DFT results

Hf3Ge3N8 in R3, rhombohedral; PET-OMAD-S (machine-learned potential); mean atomic volume: 13.2 Å³ per atom
delta′-Al3Li in Pm-3m, cubic; PBE; mean atomic volume: 16.3 Å³ per atom
BiCa2Cl in P3m1, trigonal, lattice fixed to that of Ca2SbCl; PBEsol (remark: doubtful); static k value: 11.4
L10 HgPd; PBE; enthalpy of formation: -0.19 eV atom⁻¹ [experiment: formation enthalpy -11.3 kcal/mol]
ZrHfGe2S8 in P422, tetragonal; PET-MAD-S 1.6 (machine-learned potential); enthalpy of formation: -0.94 eV atom⁻¹
Al2GaInN4 in P3m1, trigonal; GW (G0W0@PBEsol); calculated Eg (direct): 2.032 eV
hexagonal InN; r2SCAN; mean atomic volume: 15.6 Å³ per atom [experiment: volume 15.39 Å³/atom (diffraction)]
In2ScYN4 in R-3m, rhombohedral; r2SCAN; calculated Eg (direct): 2.374 eV